DFT results

r²SCAN gives magnesium tungstate in P2/c a slope of the VB edge energy vs. temperature at room temperature in a fixed cell of 0.33 meV/K, a shift of the valence band top due to zero-point vibrations in a fixed cell of 289 meV and a VBM renormalization at room temperature without thermal expansion of 336 meV. r²SCAN and r²SCAN+rVV10 gives Ba2BiAlTe5 in Cmc21 a high-frequency relative permittivity of 8.64, a vibrational part of the static dielectric constant of 13.1, a refractive index n of 2.94, a birefringence of 0.295, a normal-incidence reflectivity from ε_∞ of 0.242 and an electronic dipole polarizability of 55.5 Å³ per formula unit. r²SCAN gives KNaMg2Si4O10F2 in C2/m a volume per atom of 12.1 Å3/atom. When KNaMg2Si4O10F2 (C2/m) is measured, the volume is 12.02 Å³/atom (diffraction). r²SCAN+U predicts that BaNiTeO6 in P312 has a high-frequency relative permittivity of 4.67, a vibrational part of the static dielectric constant of 5.88, a refractive index n of 2.16, a birefringence of 0.442, a normal-incidence reflectivity from ε_∞ of 0.135 and an electronic dipole polarizability of 16.9 Å³ per formula unit. HSE06 + spin-orbit coupling gives electrons in Sr2ScInS5 in Cmc21 a S (600 K, doping 1e+18 cm⁻³) of -548 uV/K, a S (600 K, doping 1e+19 cm⁻³) of -352 uV/K, a S (600 K, doping 1e+20 cm⁻³) of -171 uV/K and a S (600 K, doping 1e+21 cm⁻³) of -45 uV/K. r²SCAN gives strontium peroxide in Pnma a percent a-axis strain at 1% volumetric strain of 0.32, a Δb/b (%) per 1% ΔV/V of 0.19 and a Δc/c (%) per 1% ΔV/V of 0.49. HSE gives K2P2O5F2 in C2/c a high-frequency relative permittivity of 2.06, a refractive index n of 1.44, a birefringence of 0.034, a normal-incidence reflectivity from ε_∞ of 0.032 and an electronic dipole polarizability of 10.7 Å³ per formula unit. r²SCAN gives molybdenum trioxide in Pna2_1 (temperature: 600 K) a cutoff frequency for 50% of the phonon heat transport in 100 nm grains of 134 cm-1 and a cutoff frequency for 90% of the phonon heat transport in 100 nm grains of 720 cm-1.